Calculated properties

cinnabar (mercury sulfide)
functional: GW (G₀W₀@PBE)
calculated band gap: 1.98 eV
observed: band gap = 2.27 eV (roughly, an optical gap, at an unstated temperature)

Sc$_2$InAlN$_4$ (#123)
functional: GGA-PBEsol
electron effective mass: 0.27 electron masses

Cu$_2$InAlO$_4$ (#164)
functional: GGA-PBEsol
remark: doubtful
static dielectric constant: 9.6

CaHgIn$_{10}$ (#191)
functional: PET-OMAD-S (machine-learned potential)
remark: without LO-TO splitting
highest zone-center phonon: 187 cm⁻¹

hexagonal Li3Sb (P63/mmc)
functional: GGA-PBE
bulk modulus: 29 GPa

wolframite-type nickel tungstate, spin-unpolarized
functional: PBEsol+U
remark: doubtful: it includes the strain energy of another functional's geometry
energy relative to the ferromagnetic start: 2234 meV per Ni atom

Sc$_2$InN$_3$ (#139), uniaxial strain ε = -0.75% along [001]
functional: SevenNet-0 (machine-learned potential)
lowest optical phonon at the zone centre (negative if imaginary): 139.8 cm⁻¹

Mg$_2$CdZn$_2$O$_5$ (#160), uniaxial strain ε = +1.5% along [0001]
functional: mBJ
calculated band gap: 1.94 eV

Ag$_2$AlGaSe$_4$ (#40)
functional: GGA-PBE
energy relative to the I-4 order: 73.77 meV/atom

TeI$_2$ (tellurium diiodide) (#136)
functional: DFT-LDA
elastic constant C44: -1.28 GPa

BeLa2Sb2Te (P-6m2), at 6 GPa
functional: r²SCAN+SOC
remark: doubtful: the gap is so narrow that the bands may be inverted
hole mass (harmonic mean over directions): 0.377 m_e

NaFeO$_2$ (sodium ferrite) (#12), +1.5% equibiaxial strain in (001)
functional: GGA-PBE
lattice constant a: 5.455 Å
lattice constant b: 3.058 Å
lattice constant c: 5.635 Å
density: 4.147 g/cm³
mean distance to the nearest neighbour: 2.142 Å
shortest distance from O to its first shell of neighbours: 2.056 Å
observed: unstrained NaFeO2 (phase not stated): density = 4.05 g/cm³

Sc$_2$LuAlO$_6$ (#146)
functional: PW91
remark: doubtful: it includes the strain energy of another functional's geometry
formation energy: -3.56 eV per atom

cubic perovskite SrCoO3 (Pm-3m), -1.6% biaxial strain in the (001) plane
functional: PET-OMat-S (machine-learned potential)
volume: 11.4 Å³ per atom
observed: unstrained SrCoO3 (Pm-3m): volume = 11.23 Å³/atom (diffraction)

NbMoS4, sheet, +1.5% uniaxial strain in its plane, at right angles to a shortest lattice vector
functional: GFN1-xTB (tight binding)
density of states within about 0.2 eV of the Fermi level: 0.843 states/eV per atom
energy relative to the unstrained cell: 1.543 meV/atom
uniaxial stress, positive in tension: 0.967 N/m

Ga$_5$AlP$_4$As$_2$ (#156)
functional: GGA-PBEsol
hole mass (harmonic mean over directions): 0.189 m_e

ordered Sn$_{0.25}$Si$_{0.75}$ (#42), +1.5% equibiaxial strain in (010)
functional: SevenNet-l3i5 (machine-learned potential)
volume: 25.4 Å³ per atom

NiCu$_2$Zn (#123), under an applied pressure of 3 GPa
functional: GGA-PBEsol
volume: 11.2 Å³ per atom
observed: NiCu2Zn (P4/mmm) at ambient pressure: volume = 12.01 Å³/atom (diffraction)

Ni$_7$Au (#225), cell parameters taken from CuNi$_7$
functional: r²SCAN
elastic constant C44: 153.5 GPa
largest spin moment on one atom: 0.829 μB
Poisson's ratio (Hill average): 0.333
longitudinal speed of sound in a polycrystal: 6.151 km/s
transverse speed of sound in a polycrystal: 3.079 km/s
elastic Debye temperature: 468.0 K

CdZnNI (#160)
functional: DFT-LDA
remark: doubtful: it includes the strain energy of another functional's geometry
formation energy: 0.04 eV per atom

Ti$_3$SSe$_5$, nanosheet
functional: GFN1-xTB (tight binding)
density of states within about 0.2 eV of the Fermi level: 0.479 states/eV per atom

CaLa$_2$TiO$_6$ (#148)
functional: r²SCAN+rVV10
remark: doubtful: it includes the strain energy of another functional's geometry
formation energy: -3.66 eV per atom

ordered Sn$_{0.4}$Ge$_{0.2}$Si$_{0.4}$ (#160), +2% equibiaxial strain in (0001)
functional: GFN1-xTB (tight binding)
volume: 27.3 Å³ per atom

Se (selenium) (#152)
functional: PBE+D3(BJ)
volume: 24.3 Å³ per atom
observed: volume = 27.26 Å³/atom (diffraction)